Simulation summary

When chalcopyrite cadmium germanium arsenide (space group I-42d, no. 122) (uniaxially strained by +3% along [110]) is calculated with B1WC (remark: doubtful), the computed smallest direct gap is 0.465 eV. As measured, unstrained CdGeAs2 (I-42d) has a band gap of 0.53 eV.
When pirquitasite (silver zinc tin sulfide) (space group I-4, no. 82) (pressure: 2 GPa) is calculated with LC-ωPBE, the computed smallest direct gap is 6.795 eV.
When ZrLi2KCsS4 (space group P2, no. 3) is calculated with DD-RSH-CAM, the computed smallest direct gap is 5.263 eV.
When Al2InP3 (space group I-4m2, no. 119) (uniaxially strained by +2% along [001]) is calculated with WC, the computed smallest direct gap is 1.706 eV.
When In4BiSb3 (space group P-43m) is calculated with CAM-B3LYP, the computed smallest direct gap is 1.690 eV.
We ran hybrid DFT (HSE06) on WYN3 (space group Pm, no. 6) (+2.4% biaxial strain parallel to (001)) and found that its computed smallest direct gap is 1.766 eV.
When silver indium telluride (space group I-42m, no. 121) (+1% biaxial strain parallel to (110)) is calculated with DFT (PBEsol), the computed smallest direct gap is 1.006 eV. In experiments on unstrained AgInTe2 (I-42d), the smallest direct gap is 1.12 eV (300 K, absorption).
We ran hybrid DFT (HSE06) on Hf2SrCa2O7 (space group I4/mmm, no. 139) and found that its computed smallest direct gap is 5.500 eV.
We ran DFT (LDA) on ZnPbSe2 (space group R3m, no. 160) and found that its computed smallest direct gap is 0.949 eV.
When γ-Ge3N4 (space group Fd-3m) (+2% uniaxial strain along [001]) is calculated with evGW0@PBEsol, the computed smallest direct gap is 3.131 eV.
When ordered Mg0.6Hg0.4Te (space group R3m, no. 160) (pressure: 2 GPa) is calculated with DFT (r2SCAN), the computed smallest direct gap is 0.921 eV.
We ran r²SCANh on Zn3S2Te (space group I-4m2, no. 119) and found that its computed smallest direct gap is 2.188 eV.
We ran hybrid DFT (HSE06) on germanium(II) oxide (space group Imm2, no. 44) and found that its computed smallest direct gap is 3.328 eV.
We ran hybrid DFT (HSE06) on Mg2CaAsSb (space group P3m1, no. 156) and found that its computed smallest direct gap is 1.670 eV.
When BaCaC4N4S4 (space group C2) is calculated with DSH, the computed smallest direct gap is 6.237 eV.
We ran hybrid DFT (HSE06) on AcLi2NaP2 (space group P-3m1, no. 164) (-3% biaxial strain parallel to (0001)) and found that its computed smallest direct gap is 1.688 eV.